Calculated properties

Task: estimate the vdW-DF-cx result for FeCoPtNi (Pmmm, no. 47).
Answer: ΔE_f -0.13 eV atom⁻¹

Q: What does rigid-ion Morse (force field) give for MgZnO2 (Pmc21) (+1.6% uniaxial strain along [100])?
A: The strain energy per atom is 0.801 meV atom⁻¹ and the tension-positive uniaxial stress is 1.343 GPa.

Task: estimate the DFT (PBEsol) result for Ta2O5 (Pmm2, no. 25) (+3% uniaxial strain along [010], other dimensions held).
Answer: reciprocal of the direction-averaged inverse hole effective mass 1.867 m₀, strain energy per atom 9.420 meV atom⁻¹ and tension-positive uniaxial stress 8.057 GPa

Q: What does DFT (PBEsol) give for PbSrTi2O6 (P-6m2, no. 187)?
A: The ΔE_f is -2.58 eV atom⁻¹.

Q: What does r2SCANh give for Ca3AsSb (Pm-3m, no. 221)?
A: The calculated band-gap energy is 1.42 eV.

Task: estimate the DFT (r2SCAN) result for PbSn4Se5 (I4/mmm, no. 139) (+2.4% biaxial strain in the (001) plane).
Answer: mean in-plane stress (negative in compression) 2.898 GPa

Q: What does hybrid DFT (HSE06) give for LaFeO3 (R3m)?
A: The largest atomic spin magnetic moment is 4.078 Bohr magnetons.
Experiment gives LaFeO3 (Pnma) an ordered moment of 4.6 μB (for Fe).

Task: estimate the DFT (LDA) result for Rb2CaZnF6 (P4/mmm).
Answer: B_0 78 GPa

Q: What does Tersoff (force field) give for Ge3Si (P-6m2) (+3% uniaxial strain along [0001], other dimensions held) (remark: without LO-TO splitting)?
A: The maximum zone-center phonon frequency (no LO-TO splitting) is 416 1/cm.

Task: estimate the HSE06@PBE result for alpha-cristobalite SiO2 (P41212).
Answer: calculated direct gap E_g,dir 7.409 eV
In experiments on SiO2 (P42/mnm), the optical gap is 8.75 eV (single crystal, 290 K, optical absorption threshold).

Task: estimate the r2SCAN0 result for InGa3SeS3 (P3m1) (-3% uniaxial strain along [0001]).
Answer: calculated direct gap E_g,dir 2.765 eV

Q: What does WC give for HfZr2TiO8 (P2, no. 3) (P2 order with 75% unlike pairs) (remark: doubtful: it includes the strain energy of another functional's geometry)?
A: The total energy minus that of the C222 configuration in which 100% of pairs are unlike is 0.546 meV atom⁻¹.